We ran r²SCAN+rVV10 on Ta3Nb3Mo2WMn3 (space group Imm2) and found that its density of electronic states g(E) within roughly 0.4 eV on either side of the Fermi level is 0.634 states/eV per atom and its ΔH$_{mix}$ relative to TaNbMoMn (F$\bar{4}$3m) and TaNbWMn (F$\bar{4}$3m) is -0.449 meV atom⁻¹.
When monoclinic Ti$_{3}$WAl$_{4}$ (space group C2, no. 5) is calculated with MACE-MPA-0 (machine-learned potential), the bulk elastic modulus is 144 GPa.
When rhombohedral LaNi$_{2}$Ge (space group R$\bar{3}$m, no. 166) is calculated with PET-OMat-S (machine-learned potential), the elastic stiffness constant C$_{44}$ is 17.47 GPa, the Poisson's ratio (Voigt–Reuss–Hill average) is 0.348, the longitudinal wave speed c$_{L}$ in a polycrystal is 4.206 km/s, the transverse sound velocity v$_{t}$ of the polycrystalline aggregate is 2.028 km/s and the elastic-constant Debye temperature T$_{D}$ is 258.2 K.
We ran PBEsol on Ba2YAuO6 (space group Fm-3m) and found that its shear modulus (VRH average) is 78.25 GPa, its polycrystalline Young's modulus (Hill) is 198.5 GPa, its elastic stiffness constant C$_{11}$ is 294.2 GPa, its elastic stiffness constant C$_{12}$ is 67.23 GPa and its elastic stiffness constant C$_{44}$ is 60.77 GPa.
We ran HSE06 on NbFeSb (space group F-43m) (-1% biaxial strain in the (001) plane) and found that its theoretical bandgap energy is 1.2 eV. In the lab, unstrained NbFeSb (F-43m) shows a band gap of 0.51 eV (at an unstated temperature, from high-temperature transport measurements).
When hexagonal AlPdGa (space group P$\bar{6}$m2, no. 187) is calculated with PBEsol+DMFT, the largest screened d-shell local moment in the paramagnetic phase is 0.019 μ_B, the largest instantaneous d-shell moment m$_{inst}$ is 0.712 μ_B and the effective mass enhancement is 1.007.
We ran SevenNet-l3i5 (machine-learned potential) on Cs2Sn2Br3Cl2I (space group Amm2) (remark: doubtful) and found that its average volume per atom is 40 Å3/atom.
When tetragonal Ca$_{4}$La$_{4}$IrRu (space group I4/mmm, no. 139) (+0.5% biaxial strain in the (001) plane) is calculated with r2SCAN, the average volume per atom is 37 Å3/atom.
When Ni4In5Sn3 (space group P-43m) is calculated with LDA, the elastic-constant Debye temperature T$_{D}$ is 284.5 K.
When rhombohedral CdGa$_{4}$Sb$_{4}$Te (space group R3m, no. 160) (on the lattice of CdGa4Bi4Te) is calculated with r2SCAN (remark: without LO-TO splitting), the maximum zone-center phonon frequency (no LO-TO splitting) is 199 1/cm.
When orthorhombic Zr$_{4}$RuCu (space group Cmmm, no. 65) (+1% biaxial strain in the (100) plane, other dimensions held) is calculated with r2SCAN, the nearest-neighbor distance averaged over all atoms is 2.843 Å, the minimum first-shell distance around Zr is 2.840 Å and the maximum first-shell Zr–neighbour separation r$_{max}$ is 3.318 Å.
When orthorhombic Nb$_{3}$CuAu$_{2}$Zn$_{6}$ (space group Cmmm, no. 65) (-3.6% uniaxial strain along [010], other dimensions held) is calculated with CHGNet 0.3.0 (machine-learned potential), the lowest zone-center optical phonon frequency (negative if imaginary) is 42.68 1/cm.